Calculated properties

1. LaY4Al2 in #166: SevenNet-l3i5 (machine-learned potential) cell volume per atom 28.2 Å3/atom
2. MnCo in Pmma, (100) surface, 7.8 Å film: HSE06 calculated E_g 0.00 eV
3. alpha-CuInSe2, Ag(Cu) defect, 1 in 10: PBEsol substitution energy E_sub 0.20 eV
4. Mg4ZnCdO6 in #6: optPBE-vdW calculated E_g 2.06 eV
5. TiNiSb in #216, (110) face, 12.5 Å film: PBEsol mean density of states in a window of roughly ±0.2 eV centred on E_F 0.706 states/eV per atom
6. Tl3TaS4 in #217: r²SCAN lattice constant a 7.747 Å [expt.: a = 7.67 Å (diffraction)]
7. Sr2SnO4 in #138, Ru(Sr) defect, 1 in 8: DD-r2SCANH (remark: doubtful: the run may have ended in a false, metastable or unconverged electronic or spin state) calculated widest band gap in the vicinity of the Fermi level 1.086 eV, calculated energy separation between the highest filled and lowest empty states 0.000 eV, cell spin magnetic moment 2 μB, max. atomic spin moment m_s 1.717 μB [expt.: undoped Sr2SnO4 (Cmce): optical gap = 4.6 eV (roughly, at an unstated temperature, by optical absorption)]
8. BiSbSi2O7 in #5: LDA formation energy from the elements -2.33 eV/atom
9. β-K2SO4-type Ba2SiO4, In(Si) defect, 1 in 4: HSE06 substitution energy E_sub 8.81 eV
10. KHSe3 in P-1, (001) surface, 6.3 Å film: HSEsol calculated E_g^dir 2.370 eV
11. HfZrTaTe6 in #8: r²SCAN mean density of states in a window of roughly ±0.4 eV centred on E_F 0.431 states/eV per atom
12. Hf2Nb2Ta3TiC8 in #1: HSE06 mean density of states in a window of roughly ±0.4 eV centred on E_F 0.248 states/eV per atom
13. Sr2MnO3F in #129, K(Sr) defect (next to 5 F and 4 O), 25% K: PBEsol (remark: not the ground state) mean density of states in a window of roughly ±0.4 eV centred on E_F 0.168 states/eV per atom, near-E_F spin polarization 66.94 %, cell spin magnetic moment 6.929 μB, max. atomic spin moment m_s 2.902 μB
14. BaAu2Sn2 in #129, (100) face, 4.8 Å film: LDA (remark: doubtful: it includes the strain energy of another functional's geometry) surface energy per unit area 0.90 J/m²
15. ZrBr2I2 in P-1, V substituting for Zr, 1 in 6: HSE06+D3(BJ) (remark: doubtful) calculated widest band gap in the vicinity of the Fermi level 1.500 eV
16. Hf3TiBi2P2 in #156, (11-20) face, 7.5 Å film: GAM (remark: doubtful: it includes the strain energy of another functional's geometry) surface energy per unit area 1.24 J/m²
17. Pt2Si in P31m, Nb substituting for Pt (11-fold site), 1 in 18: PBEsol mean density of states in a window of roughly ±0.4 eV centred on E_F 0.310 states/eV per atom
18. Ti2VCN2 in #107, P(C) defect, 1 in 5: MGGAC mean density of states in a window of roughly ±0.4 eV centred on E_F 0.496 states/eV per atom
19. Hf4Ti2SiGe3 in #8: HSE06 formation energy from the elements -0.68 eV/atom
20. Ba2In in #62, (010) face, 11.7 Å film: r2SCAN-L mean density of states in a window of roughly ±0.2 eV centred on E_F 0.984 states/eV per atom
21. V9W in P21/m, (010) surface, 8.4 Å film: MACE-MPA-0 (machine-learned potential) surface energy per unit area 2.53 J/m²
22. La3NPSb in #11, (110) face, 11.5 Å film: PBEsol surface energy per unit area 0.82 J/m²
23. FrK2CrO4 in #121: LC-ωPBE calculated energy separation between the highest filled and lowest empty states 7.897 eV, max. atomic spin moment m_s 0.814 μB
24. Y6AlTe2 in #189, (10-10) face, 7.1 Å film: LDA mean density of states in a window of roughly ±0.2 eV centred on E_F 1.265 states/eV per atom